* PdZrSi2 in R-3m, no. 166: MS2 density of states within about 0.2 eV of the Fermi level 0.256 states/eV per atom, mean Fermi velocity 5.325 10⁵ m/s
* AgPdSc2 in Fm-3m, no. 225: PBEsol+SOC density of states within about 0.2 eV of the Fermi level 0.806 states/eV per atom
* Al3FeMn2 in P4/mmm, no. 123: DFT-r2SCAN (remark: doubtful: it relaxed to a cell whose proportions differ from the given one's by over 8%) density of states within about 0.2 eV of the Fermi level 0.522 states/eV per atom, spin polarisation near the Fermi level -47.28 %, shear modulus (Hill average) 64.86 GPa, Young's modulus (Hill average) 148.1 GPa, elastic constant C11 256.1 GPa, elastic constant C12 59.62 GPa
* Cd4Mg2Se3STe2 in C2: DFT-HSE06 volume 30 Å³/atom
* Sr2LaTaO6 in R-3: SevenNet-0 (machine-learned potential) shear modulus (Hill average) 44.50 GPa, Young's modulus (Hill average) 117.8 GPa, elastic constant C11 201.2 GPa, elastic constant C12 98.50 GPa, elastic constant C13 62.98 GPa, elastic constant C33 165.1 GPa
* Zn6S2TeSe3 in P1, no. 1, -0.75% strain applied along the [001] axis: MACE-MPA-0 (machine-learned potential) energy relative to the unstrained cell 0.305 meV/atom, uniaxial stress, positive in tension -0.550 GPa
* Cd3Se2Te in P3m1, +3% biaxial strain in the (0001) plane, other dimensions held: DFT-HSE06 calculated smallest direct gap 0.950 eV, energy relative to the unstrained cell 17.07 meV/atom, mean in-plane stress, positive in tension 2.751 GPa
* In8SnPb in C2/m, -2.4% biaxial strain in the (010) plane, other dimensions held: vdW-DF density of states within about 0.2 eV of the Fermi level 0.419 states/eV per atom
* HgAg2GeSe2Te2 in Fmm2, no. 42, -3% strain applied along the [100] axis: DFT-r2SCAN volume 29 Å³/atom
* Y5ScN6 in C2/m: DFT-PBEsol shear modulus (Hill average) 131.3 GPa, Young's modulus (Hill average) 315.3 GPa, Poisson's ratio (Hill average) 0.201, longitudinal speed of sound in a polycrystal 7.811 km/s, transverse speed of sound in a polycrystal 4.778 km/s, elastic Debye temperature 654.8 K
* Ag4S3O3 in P1, no. 1, external pressure of 2.5 GPa: DFT-HSE06 calculated smallest direct gap 1.046 eV
* CdPbBaO2Cl2 in Cm, no. 8: SCAN+rVV10 hole mass (harmonic mean over directions) 2.055 m_e
* ZrLi4S4 in I-42m, no. 121: DFT-HSE06 calculated band gap 3.9 eV
* TlRbGe2Cl6 in R3, no. 146: DFT-PBEsol energy of formation -1.1 eV/atom
* NbZrLaO6 in P312, no. 149: HSE06+BSE (remark: doubtful) binding energy of the lowest direct exciton 1.082 eV, energy of the lowest bright exciton 4.432 eV, refractive index at 589 nm with excitons 2.146
* AuRaSeF in P4/nmm, no. 129, (110)-plane biaxial strain: -1%: DFT-HSE06 volume 23 Å³/atom
* InPS4 in I-4, no. 82, +0.5% strain applied along the [001] axis: PBEsol on HSE06 bands + SOC electron mobility at 300 K (mean over directions) 58.09 cm²/(V s), electron mobility at 300 K (along the stress) 47.87 cm²/(V s), electron mobility at 300 K (across the stress, on average) 63.20 cm²/(V s), hole mobility at 300 K (mean over directions) 19.39 cm²/(V s), hole mobility at 300 K (along the stress) 22.24 cm²/(V s), hole mobility at 300 K (across the stress, on average) 17.97 cm²/(V s)
* MgTe in R3m: r2SCAN0 (remark: doubtful: the k-mesh, or the interpolation on it, may be too coarse) calculated band gap 4.3 eV; vs expt.: MgTe (phase not stated): band gap 3.49 eV
* ordered In0.8Al0.2Sb in I-4m2, no. 119: DFT-PBEsol energy of formation -0.1 eV/atom
* BaZn2SnGe in Imm2: DFT-HSE06 (remark: doubtful: it includes the strain energy of another functional's geometry) energy of formation -0.3 eV/atom
* YPdZn4 in R3m: LAK calculated band gap 0.0 eV
* Fe4VNb3Sb4 in P-43m, no. 215: r2SCAN+rVV10 (remark: doubtful: it includes the strain energy of another functional's geometry) energy of formation -0.2 eV/atom
* BaZnGa in P4/nmm: DFT-r2SCAN bulk modulus 25 GPa
* ZrRuPtZn in Pmmm: DFT-r2SCAN volume 16 Å³/atom
* ordered Ga0.25Al0.75P0.75Sb0.25 in Pmm2, no. 25: GFN1-xTB (tight binding) elastic Debye temperature 323.9 K
* Au6TeSe6 in R-3m, no. 166: DFT-PBEsol density of states within about 0.4 eV of the Fermi level 0.443 states/eV per atom
* HgAu2SiSSe3 in Cm, no. 8, constrained to the Ag2HgSiSSe3 lattice: DD-RSH-CAM calculated band gap 1.2 eV
* Bi4S3O4 in Amm2, no. 38: optB86b-vdW calculated smallest direct gap 1.505 eV
* CdTl2Pd6Pt3 in C2/m, no. 12: MACE-MPA-0 (machine-learned potential) bulk modulus 134 GPa
* ZnGeAs2 in R3m, no. 160: DFT-r2SCAN volume 23 Å³/atom; vs expt.: ZnGeAs2 (I-42d): volume 22.40 Å³/atom (diffraction)
* CaAuZn2 in R3m: r2SCAN+SOC energy of formation -0.4 eV/atom
* ScNaO2 in P63/mmc, no. 194: AM05 mean electronic relative permittivity 3.829, long-wavelength refractive index (mean over directions) 1.957, birefringence (extraordinary less ordinary index) -0.298